According to r²SCAN, GaSbO4 (I41md, no. 109) has a density ρ of 6.58 g/cm3, an energy relative to the most stable decomposition products of -102 meV atom⁻¹ and a cohesive energy per atom of 4.59 eV/atom. Experiment gives GaSbO4 (tetragonal, P42/mnm) a density of 6.57 g/cm³.
At the r²SCAN level, ErIrH6 (R-3m, no. 166) shows a density ρ of 9.36 g/cm3 and an energy relative to the most stable decomposition products of -51 meV atom⁻¹.
At the HSE06 level, Sr3LaAl3O9 (R3c, no. 161) shows a formation energy of -3.05 eV/atom.
According to HSE06, KNbO2 (P63/mmc, no. 194) has a theoretical E_g (direct) of 2.30 eV, a theoretical E_g^SOC of 1.80 eV, a density ρ of 5.44 g/cm3 and an energy relative to the most stable decomposition products of 57 meV atom⁻¹.
At the r2SCAN+rVV10 level, KAl2GeAs (P2/m) shows a largest principal value of the r2SCAN BTE lattice thermal conductivity tensor at 300 K of 8.20 W m-1 K-1.
According to r²SCAN, Ba2Nb5V3O11N (Amm2) has an rms Fermi velocity of 3.67 10⁵ m/s, a ħω_p,a of 2.25 eV, a plasma energy along the b direction of 2.90 eV and a c-axis plasma frequency of 2.84 eV.
At the r2SCAN+rVV10 level, HfSiTe (P4/nmm, no. 129) shows a formation energy of -0.81 eV/atom.
At the r2SCAN+rVV10 level, Hf4GeSe9 (R-3m, no. 166) shows a minimum directional electron effective mass of 0.23 m0, an electron effective mass in the heaviest direction of 0.40 m0, an energy separation to the next conduction band at the CBM of 0.17 eV, a minimum interband spacing to the next-higher band over near-edge electron states of 0.08 eV, a magnitude of the exchange splitting of the conduction band edge of 0.00 eV and a minimum eigenvalue of the hole effective-mass tensor of 0.81 m0.
At the HSE06 level, CrTiO2N (Cc, no. 9) shows a theoretical E_gap of 3.24 eV.
At the r²SCAN level, ordered Hg0.5Cd0.5Te (P3m1, no. 156) shows a largest principal value of the r2SCAN BTE lattice thermal conductivity tensor at 300 K of 1.14 W m-1 K-1.
According to HSE06, 3R-CuGaO2 has a theoretical E_g (direct) of 3.80 eV, a density ρ of 6.25 g/cm3 and an energy relative to the most stable decomposition products of -20 meV atom⁻¹. Experiment gives it a density of 6.034 g/cm³ (X-ray). Experiment gives CuGaO2 (Pna21) a band gap of 1.47 eV (powder, diffuse reflectance absorption edge).
According to r2SCAN+rVV10, a (121)-oriented Sm3Bi7 surface (Immm, no. 71) has an E_surf of 0.80 J/m^2.
At the HSE06 level, WSBr (F-43m, no. 216) shows a theoretical E_g (direct) of 1.93 eV.
At the HSE06+D3 level, K2BaTiO4 (Pnma, no. 62) shows a theoretical E_g (direct) of 4.17 eV, a theoretical E_g^SOC of 3.78 eV, a density ρ of 3.97 g/cm3 and an energy relative to the most stable decomposition products of 113 meV atom⁻¹.
At the r²SCAN level, Ni5Cu2Be5Zn2 (Pmm2) shows a density ρ of 7.26 g/cm3, an energy relative to the most stable decomposition products of 21 meV atom⁻¹, a cohesive energy per atom of 4.11 eV/atom and a DOS at E_F of 0.32 per eV per atom.
At the r²SCAN level, AgBi3O6 (P21/c) shows a density ρ of 8.81 g/cm3, an energy relative to the most stable decomposition products of 42 meV atom⁻¹ and a cohesive energy per atom of 3.65 eV/atom.
At the r²SCAN level, PON (Ima2) shows a magnetization M of 0.00 μ_B/atom.
At the HSE06 level, Li3AgPb2Te4 (P3m1, no. 156) shows a theoretical E_gap of 1.47 eV.
According to r²SCAN, Sc3SiB5 (Amm2, no. 38) has a r2SCAN resistivity of a square wire of width 8 nm at 300 K, including any spin-orbit correction of 20.3 uOhm cm, a r2SCAN Drude scattering time τ of electrons at 300 K, including any SOC correction of 18.7 fs, a phonon-limited electrical resistivity at 77 K from the Ziman formula of 0.38 uOhm cm, an unscreened free-carrier plasma energy (r2SCAN meta-GGA, any SOC correction included) of 4.81 eV, a temperature coefficient of the phonon-limited resistivity at 300 K (r2SCAN, with any spin-orbit correction) of 0.517 % per K and a r2SCAN electrical resistivity anisotropy ratio (max/min, including any SOC correction) of 1.65.
According to r²SCAN, a (210)-oriented ordered ZnTe0.5S0.5 surface (Pna21, no. 33) has an E_surf of 0.33 J/m^2.
According to PBEsol, RbAg3Au2 (P6/mmm, no. 191) has a phonon contribution to the resistivity at T = 300 K along the best-conducting axis, including spin-orbit effects of 5.05 uOhm cm, an anisotropy of the resistivity tensor (largest/smallest eigenvalue) with spin-orbit effects of 2.47, a phonon-limited resistivity at 77 K from the Ziman formula, including spin-orbit coupling of 1.88 uOhm cm, a temperature coefficient of the phonon-limited resistivity at 300 K with spin-orbit coupling of 0.340 % per K, a Drude relaxation time at 300 K with spin-orbit coupling of 20.8 fs and an unscreened plasma energy ħω_p (PBEsol, spin-orbit interaction included) of 5.30 eV.
According to strained cells' levels (r2SCAN, without spin-orbit coupling), BeTe (F-43m, no. 216) has a DP constant for holes of 2.1 eV.
At the r²SCAN level, MoCoP (Pnma) shows a formation energy of -0.56 eV/atom.
According to r²SCAN, Sr3Ca3Pb2O8 (R3m, no. 160) has a magnetization M of 0.00 μ_B/atom.
At the r2SCAN+rVV10 level, SnSe (P63/mmc, no. 194) shows a density ρ of 6.05 g/cm3, an energy relative to the most stable decomposition products of 117 meV atom⁻¹, a cohesive energy per atom of 3.45 eV/atom and a DOS at E_F of 0.17 per eV per atom. In the lab, SnSe (Pnma) shows a cohesive energy of 619 kJ/mol (heats of formation). In the lab, SnSe (orthorhombic, Pnma) shows a density of 6.18 g/cm³.
At the r²SCAN level, Cu2ZnTiSe4 (P-42m) shows a shear modulus of 24 GPa and an elastic modulus (E) of 63 GPa.
At the HSE06 level, ScSeS (P-1, no. 2) shows a HSE06 lattice thermal conductivity in the a direction at 300 K from the phonon BTE of 2.95 W m-1 K-1, a lattice thermal conductivity κ_b at 300 K from HSE06 BTE calculations of 2.98 W m-1 K-1, a c-axis κ_l at T = 300 K obtained by solving the BTE at the HSE06 level of 2.44 W m-1 K-1, a phonon mean free path at 50% cumulative lattice thermal conductivity at 300 K (BTE, HSE06) of 12.0 nm, a directionally averaged lattice thermal conductivity κ_L of the isotopically pure crystal at 300 K from the HSE06 phonon BTE of 2.72 W m-1 K-1 and a proportion of heat-carrying phonon scattering due to 4-phonon interactions at 300 K (Peierls-Boltzmann equation, HSE06 hybrid functional) of 7.8 %.
According to r2SCANh, Mg4Al2Te7 (C2, no. 5) has a cell volume per atom of 33.3 Å^3/atom.
According to r2SCAN, for the best-conducting or the mean polarisation, Cu2SCl (P-4m2) has a lowest plasmon energy ħω_p (highest-conductivity or averaged polarization) of 1.98 eV.
At the r²SCAN level, Y4GaN3 (P63/mmc, no. 194) shows a cell volume per atom of 17.2 Å^3/atom.
According to r²SCAN, weberite Pb2Sb2O7 (Ima2, no. 46) has a formation energy of -1.50 eV/atom.
At the r²SCAN level, a (001)-oriented PtGaS surface (P21/c, no. 14) shows an E_surf of 0.62 J/m^2.